sodium perrhenate (NaReO4) (space group I4_1/amd); GGA-PBEsol; elastic tensor component C44 4.27 GPa
AuCu3-type YSn3; GGA-PBE; elastic tensor component C44 26.49 GPa; Poisson's ratio (Hill) 0.370; speed of sound (longitudinal, polycrystalline) 3.351 km s⁻¹; aggregate shear-wave velocity V_S 1.521 km s⁻¹; elastic Debye temperature θ_D 171.5 K; vs measured: Debye temperature = 210 K (calorimetric)
InB5As2Sb4 (space group P3m1); PET-MAD-S 1.6 (machine-learned potential); elastic tensor component C44 49.03 GPa; Poisson's ratio (Hill) 0.233; calculated Vickers hardness (empirical relation) 9.151 GPa; speed of sound (longitudinal, polycrystalline) 5.412 km s⁻¹; aggregate shear-wave velocity V_S 3.192 km s⁻¹; elastic Debye temperature θ_D 396.4 K
wurtzite zinc telluride (space group P6_3mc); PET-OMat-S (machine-learned potential); elastic tensor component C44 17.46 GPa; Poisson's ratio (Hill) 0.281; speed of sound (longitudinal, polycrystalline) 3.558 km s⁻¹; aggregate shear-wave velocity V_S 1.965 km s⁻¹; elastic Debye temperature θ_D 210.8 K; vs measured: ZnTe (F-43m): Poisson's ratio = 0.3 (isotropic average of measured elastic constants), longitudinal speed of sound = 3.8 km/s (298 K), Debye temperature = 223 K
CoPdCu (space group P-3m1); MACE-MPA-0 (machine-learned potential); elastic tensor component C44 57.21 GPa; Poisson's ratio (Hill) 0.321; speed of sound (longitudinal, polycrystalline) 5.119 km s⁻¹; aggregate shear-wave velocity V_S 2.627 km s⁻¹; elastic Debye temperature θ_D 371.7 K
SiGe (space group P-6m2); Tersoff (force field); elastic tensor component C44 50.08 GPa; Poisson's ratio (Hill) 0.235; calculated Vickers hardness (empirical relation) 8.363 GPa; speed of sound (longitudinal, polycrystalline) 6.381 km s⁻¹; aggregate shear-wave velocity V_S 3.754 km s⁻¹; elastic Debye temperature θ_D 447.0 K
TiTaNb2Co8 (space group P3m1); SevenNet-0 (machine-learned potential); elastic tensor component C44 34.79 GPa; Poisson's ratio (Hill) 0.395; speed of sound (longitudinal, polycrystalline) 5.365 km s⁻¹; aggregate shear-wave velocity V_S 2.233 km s⁻¹; elastic Debye temperature θ_D 322.9 K
BaAl2TiO6 (space group P4/mmm); MACE-MPA-0 (machine-learned potential); elastic tensor component C44 64.65 GPa; Poisson's ratio (Hill) 0.295; speed of sound (longitudinal, polycrystalline) 7.311 km s⁻¹; aggregate shear-wave velocity V_S 3.940 km s⁻¹; elastic Debye temperature θ_D 595.1 K
ZnPbSe2 (space group R-3m); PET-OMAD-S (machine-learned potential); elastic tensor component C44 26.01 GPa; Poisson's ratio (Hill) 0.353; speed of sound (longitudinal, polycrystalline) 3.372 km s⁻¹; aggregate shear-wave velocity V_S 1.606 km s⁻¹; elastic Debye temperature θ_D 189.4 K
Li2HfMoO6 (space group R3); PET-OMAD-S (machine-learned potential); elastic tensor component C44 69.08 GPa; Poisson's ratio (Hill) 0.241; speed of sound (longitudinal, polycrystalline) 5.737 km s⁻¹; aggregate shear-wave velocity V_S 3.349 km s⁻¹; elastic Debye temperature θ_D 504.5 K
wurtzite GaN (space group P63mc); PET-OMAD-S (machine-learned potential); elastic tensor component C44 87.39 GPa; Poisson's ratio (Hill) 0.263; calculated Vickers hardness (empirical relation) 15.47 GPa; speed of sound (longitudinal, polycrystalline) 7.223 km s⁻¹; aggregate shear-wave velocity V_S 4.095 km s⁻¹; elastic Debye temperature θ_D 602.6 K; vs measured: C44 = 105 GPa (298 K), Poisson's ratio = 0.18 (single crystal, 298 K), Vickers hardness = 15.1 GPa, longitudinal speed of sound = 7.8 km/s (from the single-crystal elastic constants), transverse speed of sound = 4.44 km/s (from the single-crystal elastic constants), Debye temperature = 600 K (wurtzite)
Hf (space group Fm-3m); AM05; elastic tensor component C44 71.82 GPa; direction-averaged Drude plasma frequency 6.676 eV; directionally averaged resistivity–mean free path product 5.862 10⁻¹⁶ Ω m²; Poisson's ratio (Hill) 0.320; speed of sound (longitudinal, polycrystalline) 3.576 km s⁻¹; aggregate shear-wave velocity V_S 1.839 km s⁻¹; vs measured: Hf (P63/mmc): Poisson's ratio = 0.28 (polycrystal average from elastic constants), longitudinal speed of sound = 3840 m/s (polycrystal); Hf (hcp, P63/mmc): transverse speed of sound = 2000 m/s
zinc metasilicate (ZnSiO3) (space group R32); rigid-ion Morse (force field); elastic tensor component C44 44.15 GPa
ordered MgS0.6Se0.4 (space group R3m); PET-OMat-S (machine-learned potential); elastic tensor component C44 14.75 GPa; Poisson's ratio (Hill) 0.345; speed of sound (longitudinal, polycrystalline) 5.358 km s⁻¹; aggregate shear-wave velocity V_S 2.608 km s⁻¹; elastic Debye temperature θ_D 300.0 K
PbSnTi2O6 (space group P4/mmm); MACE-MPA-0 (machine-learned potential); elastic tensor component C44 87.91 GPa; Poisson's ratio (Hill) 0.295; speed of sound (longitudinal, polycrystalline) 6.545 km s⁻¹; aggregate shear-wave velocity V_S 3.531 km s⁻¹; elastic Debye temperature θ_D 506.6 K
ordered IrGe0.25Si0.75 (space group R3); MACE-MPA-0 (machine-learned potential); elastic tensor component C44 84.52 GPa
Mg6TeSO12 (space group R-3); SevenNet-l3i5 (machine-learned potential); elastic tensor component C44 66.05 GPa; Poisson's ratio (Hill) 0.297; speed of sound (longitudinal, polycrystalline) 7.637 km s⁻¹; aggregate shear-wave velocity V_S 4.100 km s⁻¹; elastic Debye temperature θ_D 618.0 K
ordered Sn0.2Ge0.8 (space group I-4m2); SevenNet-l3i5 (machine-learned potential); elastic tensor component C44 20.65 GPa
ordered ScIn0.5Al0.5O3 (space group P-6m2); SevenNet-l3i5 (machine-learned potential); elastic tensor component C44 79.28 GPa
Al3V3N8 (space group P-6); PET-OMat-S (machine-learned potential); elastic tensor component C44 38.18 GPa
K2MnCoF6 (space group P4/mmm); PET-OMat-S (machine-learned potential) (remark: not the ground state); elastic tensor component C44 26.58 GPa
CdCuAl2 (space group P-3m1); PET-MAD-S 1.6 (machine-learned potential); elastic tensor component C44 13.50 GPa; Poisson's ratio (Hill) 0.320; speed of sound (longitudinal, polycrystalline) 4.627 km s⁻¹; aggregate shear-wave velocity V_S 2.379 km s⁻¹; elastic Debye temperature θ_D 299.2 K
ordered NaTa0.5Nb0.5O3 (space group R3); MACE-MPA-0 (machine-learned potential); elastic tensor component C44 47.30 GPa; Poisson's ratio (Hill) 0.278; speed of sound (longitudinal, polycrystalline) 5.802 km s⁻¹; aggregate shear-wave velocity V_S 3.216 km s⁻¹; elastic Debye temperature θ_D 460.8 K
L12 ScPd3 (space group Pm-3m); r2SCAN+rVV10; elastic tensor component C44 93.49 GPa; Poisson's ratio (Hill) 0.320; speed of sound (longitudinal, polycrystalline) 5.167 km s⁻¹; aggregate shear-wave velocity V_S 2.659 km s⁻¹; elastic Debye temperature θ_D 354.8 K
tin nitride (Sn3N4) (space group P31c); PET-OMAD-S (machine-learned potential); elastic tensor component C44 45.96 GPa; Poisson's ratio (Hill) 0.341; calculated Vickers hardness (empirical relation) 6.875 GPa; speed of sound (longitudinal, polycrystalline) 5.716 km s⁻¹; aggregate shear-wave velocity V_S 2.806 km s⁻¹; elastic Debye temperature θ_D 365.5 K; vs measured: Sn3N4 (γ, spinel, Fd-3m): Vickers hardness = 11 GPa
In2SeS (space group P-3m1); MACE-MPA-0+D3(BJ) (machine-learned potential); elastic tensor component C44 9.61 GPa; Poisson's ratio (Hill) 0.286
Sr2TiBiO6 (space group P4/mmm); SevenNet-0 (machine-learned potential); elastic tensor component C44 55.20 GPa
Sn7Si (space group P3m1); GGA-PBE; elastic tensor component C44 19.18 GPa; Poisson's ratio (Hill) 0.267; calculated Vickers hardness (empirical relation) 3.268 GPa; speed of sound (longitudinal, polycrystalline) 3.627 km s⁻¹; aggregate shear-wave velocity V_S 2.046 km s⁻¹; elastic Debye temperature θ_D 208.2 K
TlAlSb2 (space group P-4m2); r2SCAN meta-GGA; elastic tensor component C44 30.36 GPa; Poisson's ratio (Hill) 0.276; speed of sound (longitudinal, polycrystalline) 3.565 km s⁻¹; aggregate shear-wave velocity V_S 1.982 km s⁻¹; elastic Debye temperature θ_D 204.5 K
TaSnSi (space group P3_212); PET-OMat-S (machine-learned potential); elastic tensor component C44 80.83 GPa; Poisson's ratio (Hill) 0.276; speed of sound (longitudinal, polycrystalline) 4.827 km s⁻¹; aggregate shear-wave velocity V_S 2.685 km s⁻¹; elastic Debye temperature θ_D 340.4 K
CoPtCu (space group I4mm); EAM (force field); elastic tensor component C44 84.63 GPa; Poisson's ratio (Hill) 0.359; speed of sound (longitudinal, polycrystalline) 4.130 km s⁻¹; aggregate shear-wave velocity V_S 1.939 km s⁻¹; elastic Debye temperature θ_D 281.8 K
Al2Sn (space group I4/mmm); PET-OMAD-S (machine-learned potential) (remark: doubtful: it relaxed to a cell whose proportions differ from the given one's by over 8%); elastic tensor component C44 12.93 GPa; Poisson's ratio (Hill) 0.412; speed of sound (longitudinal, polycrystalline) 3.959 km s⁻¹; aggregate shear-wave velocity V_S 1.529 km s⁻¹; elastic Debye temperature θ_D 190.7 K